Simulation summary

Q: What does WC give for InGa3Al2P6(100) surface in C2 (17.6 Å thin film)?
A: The ionization potential (IP) is 5.43 eV.

Task: estimate the HSE06 result for Zr5TiZn6(010) surface in Cmmm (20.7 Å thin film).
Answer: mean density of states in a window of roughly ±0.2 eV centred on E_F 0.329 states/eV per atom

Q: What does HSE06 give for W7Ag(010) surface in Cmmm (4.4 Å thin film)?
A: The calculated bandgap is 0.00 eV.

Q: What does HSE06 give for ilmenite MgSnO3?
A: The atomic volume is 11.3 Å3/atom.

Q: What does HSE12+SOC give for NbMo4PtAl2 in Pm?
A: The calculated bandgap is 0.00 eV.

Q: What does HSE06 give for a substitutional Ru impurity at the Nb site (RuNb) in fergusonite LaNbO4 (1/4 substitution)?
A: The calculated highest occupied to lowest unoccupied eigenvalue gap is 1.854 eV, the net μ_spin per cell is 1 μ_B and the maximum spin magnetic moment on a single atom is 0.555 μ_B.

Task: estimate the r2SCAN result for Zn substituting for Si in Mg3Y3PtSi2 in P31m (1 in 12).
Answer: mean density of states in a window of roughly ±0.4 eV centred on E_F 0.391 states/eV per atom

Task: estimate the TASK result for zinc-blende BePo(110) surface (8.2 Å thin film).
Answer: CBM depth below vacuum 2.35 eV

Q: What does r2SCAN+SOC give for KZrSe2F in P21/m (remark: doubtful)?
A: The directional harmonic mean hole mass ⟨1/m_h*⟩⁻¹ is 0.469 m₀.

Q: What does PBEsol give for Pd substituting for Pt (site 1 of 3) in La2Pt4Al3Si in P-4m2 (1 in 16)?
A: The mean density of states in a window of roughly ±0.4 eV centred on E_F is 0.605 states/eV per atom.

Q: What does PBEsol give for a substitutional Pd impurity at the Ru site (PdRu) in Mo2RuAl5 in P4/mmm (1/4 substitution)?
A: The ΔE_sub is -0.97 eV.

Experiment gives InSb2S4Cl (C2/m) a volume of 24.32 Å³/atom (293 K, diffraction).
Q: What does r2SCAN+D3(BJ) give for InSb2S4Cl in C2/m?
A: The atomic volume is 24.2 Å3/atom.

Task: estimate the r2SCAN result for a neutral Ru-on-Li antisite (RuLi) in LiCa2RuO6 in P21/c (calculated in a cell of 40 atoms).
Answer: mean density of states in a window of roughly ±0.4 eV centred on E_F 0.251 states/eV per atom, spin polarization around the Fermi energy 95.03 %, net μ_spin per cell 11 μ_B and maximum spin magnetic moment on a single atom 1.667 μ_B

Task: estimate the r2SCAN result for Ti2C(100) surface in Pnma (9.9 Å thin film).
Answer: mean nearest-neighbour (NN) spacing 2.092 Å, vertical distance between the film's topmost and bottommost nuclei 8.989 Å and minimum nearest-neighbour distance 2.026 Å

Q: What does MS0 give for W substituting for Mo in Ta2MoPd in P4/mmm (1 in 8)?
A: The mean density of states in a window of roughly ±0.4 eV centred on E_F is 0.781 states/eV per atom.

Task: estimate the r2SCAN+SOC result for a neutral Y vacancy (VY) in La3YIn4 in P4/mmm (calculated in a cell of 32 atoms).
Answer: mean density of states in a window of roughly ±0.4 eV centred on E_F 0.734 states/eV per atom

Task: estimate the PBEsol result for a neutral Te-on-Sc antisite (TeSc) (site 2 of 2) in Sc3AsTe2 in C2/c (36 atoms per supercell, pure elements as reference).
Answer: E_form 3.11 eV

Q: What does PBEsol give for V substituting for Ta (next to 5 Ta and 3 W) in Ta4W3 in R-3m (1 in 16)?
A: The ΔE_sub is 0.08 eV.

Task: estimate the r2SCAN+rVV10 result for MgAg8Sn2(110) surface in C2/m (3.9 Å thin film).
Answer: E_vac − E_F 4.49 eV

Q: What does r2SCAN+SOC give for YScAl4 in F-43m?
A: The mean density of states in a window of roughly ±0.4 eV centred on E_F is 0.511 states/eV per atom.

Task: estimate the BEEF-vdW result for ZrTiSi(100) surface in P4/nmm (7.5 Å thin film).
Answer: E_surf 2.27 J/m^2

Task: estimate the LDA result for Zr4In2N(101) surface in I41/amd (8.7 Å thin film).
Answer: E_vac − E_F 3.67 eV

Q: What does HSEsol give for a substitutional Bi impurity at the Zr site (BiZr) (site 2 of 2) in Zr4GaN2S in P-6m2 (1/16 substitution)?
A: The mean density of states in a window of roughly ±0.4 eV centred on E_F is 0.300 states/eV per atom.

Q: What does PBEsol give for a substitutional Te impurity at the Br site (TeBr) (site 1 of 2) in KSr2InBr6 in R3 (1/18 substitution)?
A: The net μ_spin per cell is 1 μ_B and the maximum spin magnetic moment on a single atom is 0.274 μ_B.